C6H16Cl4CoN2 (C2/c): calculated and measured properties

### Volume
| source | value | notes |
|---|---|---|
| r2SCAN+rVV10 | 10.43 Å³/atom | calculated |
| experiment | 10.96 Å³/atom | 293 K, diffraction |